DFT results

We ran GGA-PBEsol on SiSn in R3m and found that its computed band gap is 0.31 eV.

When GeCS₄ in I-4 is calculated with PBE0@PBE, the computed band gap is 3.39 eV.

We ran GGA-PBEsol on the titanium tantalum nitride TiTaN₂ in P3m1 and found that its computed band gap is 0.00 eV.

When the barium zirconium tin oxide Ba₃ZrSn₂O₉ in P4/mmm (uniaxial strain ε = -0.5% along [001]) is calculated with GGA-PBEsol, the computed band gap is 1.52 eV.

We ran PBE0@PBE on the gallium aluminum oxide GaAl₃O₆ in R-3 (biaxial ε∥ = -1%, (0001) plane) and found that its computed band gap is 7.23 eV. Measurements on GaAl3O6 (alloy, R-3c) find a band gap of 7.88 eV (film, XPS energy-loss onset).

We ran vdW-DF-C09 on the lead tin niobium oxide PbSnNb₂O₆ in P4/mmm and found that its computed band gap is 0.00 eV.

When GeSiC₂ in P-6m2 is calculated with PBE0@PBE, the computed band gap is 2.74 eV.

When CsGeI2Br in Pmmm is calculated with GW (G0W0@PBE), the computed band gap is 2.29 eV.

We ran HSE06@PBE on the gallium aluminum nitride Ga₂AlN₃ in R3 (+2.4% (0001) biaxial strain, out-of-plane dimension fixed) and found that its computed band gap is 3.25 eV. Measurements on Ga2AlN3 (alloy, P63mc) find a band gap of 4.09 eV (film, photoluminescence peak).

When the hafnium tin oxide HfSnO₄ in Cmmm (biaxial ε∥ = +3%, (001) plane) is calculated with HSE06@PBE, the computed band gap is 3.89 eV.

When the tin carbide SnC in P6₃mc (uniaxial strain ε = -1.6% along [1-100]) is calculated with HSE06@PBE, the computed band gap is 1.66 eV.

When Ba2PbP2 in Cmc21 is calculated with WC, the computed band gap is 0.26 eV.